Calculated properties

formula & symmetry & case & observed & theory & remark & result \\
\hline
ilmenite-type ZnSiO3 & R-3 & Pt substituting for Zn, 7.14% Pt & - & RS-DDH & - & theoretical widest gap near the Fermi level 4.409 eV; theoretical gap between filled and empty levels 4.409 eV; net spin moment of the cell 2 μB; largest spin moment on one atom 1.331 μB \\
monoclinic Lu$_3$BiO$_3$ & C2/m & Te$_{Bi}$ defect, 1 in 4 & - & hybrid DFT (HSE06) & - & theoretical widest gap near the Fermi level 0.422 eV; theoretical gap between filled and empty levels 0.000 eV \\
rock-salt PbSe & Fm-3m & - & band gap 0.27 eV (approximate) & hybrid DFT (HSE06) & - & theoretical widest gap near the Fermi level 0.790 eV; theoretical gap between filled and empty levels 0.790 eV \\
rhombohedral Bi$_2$S$_2$Te & R3m & Ti$_{Bi}$ defect (next to 3 S and 3 Te), 1 in 14 & - & HSE06+D3(BJ) & doubtful: the result may have an error that comes from the set-up or the analysis & theoretical widest gap near the Fermi level 0.691 eV \\
SiO2 & C2 & C substituting for Si (site 1 of 4), 12.5% C & undoped SiO2 (amorphous, fused silica): band gap 9.0 eV (298 K) & hybrid DFT (HSE06) & - & theoretical widest gap near the Fermi level 7.756 eV; theoretical gap between filled and empty levels 7.756 eV \\
monoclinic ZrS$_3$ & P2$_1$/m & C$_{S}$ defect (site 1 of 3), 1 in 24 & undoped ZrS3 (P21/m): optical gap 2.0 eV (rounded literature value) & hybrid DFT (HSE06) & - & theoretical widest gap near the Fermi level 1.663 eV; theoretical gap between filled and empty levels 1.663 eV \\
monoclinic Cd$_2$SSe & Cm & Li$_{i}^{0}$ defect, 32-atom cell & - & hybrid DFT (HSE06) & - & theoretical widest gap near the Fermi level 1.639 eV; theoretical gap between filled and empty levels 0.000 eV \\
MgCdZn8Te10 & P1 & neutral Te vacancy (site 9 of 10), 40-atom cell & - & hybrid DFT (HSE06) & - & theoretical widest gap near the Fermi level 1.981 eV; theoretical gap between filled and empty levels 1.981 eV \\
monoclinic MgAl$_2$GeO$_6$ & C2/c & In$_{Mg}$ defect, 1 in 4 & - & hybrid DFT (HSE06) & - & theoretical widest gap near the Fermi level 2.453 eV; theoretical gap between filled and empty levels 0.968 eV; net spin moment of the cell 1 μB; largest spin moment on one atom 0.333 μB \\
orthorhombic Al$_4$P$_2$AsSb & Amm2 & - & - & hybrid DFT (HSE06) & - & theoretical widest gap near the Fermi level 1.083 eV; theoretical gap between filled and empty levels 1.083 eV \\
rhombohedral LiSc$_2$BiO$_6$ & R3 & - & - & hybrid DFT (HSE06) & - & theoretical widest gap near the Fermi level 3.731 eV; theoretical gap between filled and empty levels 3.731 eV \\
Sn3PO4F3 & R3 & As substituting for P, 1 in 4 & Sn3PO4F3 (R3): optical gap 4.31 eV (at room temperature, by diffuse reflectance, on a powder) & hybrid DFT (HSE06) & - & theoretical widest gap near the Fermi level 4.878 eV; theoretical gap between filled and empty levels 4.878 eV \\
RbUO3 & Pm-3m & - & - & DFT (PBEsol) & - & theoretical widest gap near the Fermi level 2.093 eV; theoretical gap between filled and empty levels 0.296 eV \\
Zn5SeTe4 & I-4m2 & - & - & hybrid DFT (HSE06) & - & theoretical widest gap near the Fermi level 2.022 eV; theoretical gap between filled and empty levels 2.022 eV \\
monoclinic K$_2$PbHfSe$_4$ & P2/m & Y$_{Hf}$ defect, 1 in 4 & - & hybrid DFT (HSE06) & - & theoretical widest gap near the Fermi level 1.486 eV; theoretical gap between filled and empty levels 0.000 eV \\
tetragonal CaCu$_2$GeS$_4$ & I$\bar{4}$2m & P$_{S}$ defect, 1 in 16 & - & DFT (LDA) & - & theoretical widest gap near the Fermi level 0.984 eV; theoretical gap between filled and empty levels 0.000 eV \\
trigonal Ga$_5$Al$_3$Se$_4$S$_4$ & P3m1 & Te$_{S}$ defect (site 1 of 4), 1 in 12 & - & GW (G0W0@r2SCAN) & - & theoretical widest gap near the Fermi level 1.848 eV; theoretical gap between filled and empty levels 1.848 eV \\
rhombohedral Cd$_2$Zn$_5$Te$_7$ & R3m & - & - & HISS & - & theoretical widest gap near the Fermi level 2.143 eV; theoretical gap between filled and empty levels 2.143 eV \\
InGaSSe & Pmn21 & neutral Ga-on-In antisite, 32-atom cell & - & SOGGA11 & - & theoretical widest gap near the Fermi level 1.264 eV; theoretical gap between filled and empty levels 1.264 eV \\
hexagonal ZnTe & P6$_4$22 & Se$_{Te}$ defect, 1 in 12 & undoped ZnTe (F-43m): band gap 2.29 eV (298 K) & DD-r2SCANH & - & theoretical widest gap near the Fermi level 1.372 eV; theoretical gap between filled and empty levels 1.372 eV \\
rhombohedral Rb$_3$LaCl$_6$ & R$\bar{3}$ & - & - & hybrid DFT (HSE06) & - & theoretical widest gap near the Fermi level 6.510 eV; theoretical gap between filled and empty levels 6.510 eV \\
Zn$_2$SiO$_4$ phase II & - & - & Zn2SiO4 (willemite, R-3): band gap 5.4 eV & DD-RSH-CAM & - & theoretical widest gap near the Fermi level 6.932 eV; theoretical gap between filled and empty levels 6.932 eV \\
trigonal Zn$_6$Se$_5$Te & P31m & Te$_{Se}^{0}$ defect (site 2 of 2), 36-atom cell & - & r2SCANh & - & theoretical widest gap near the Fermi level 2.306 eV; theoretical gap between filled and empty levels 2.306 eV \\
gamma-WO$_3$ & - & Bi$_{W}$ defect (site 2 of 2), 1 in 8 & undoped WO3 (P21/c): band gap 2.7 eV & PBEsol+U & - & theoretical widest gap near the Fermi level 1.409 eV; theoretical gap between filled and empty levels 0.000 eV \\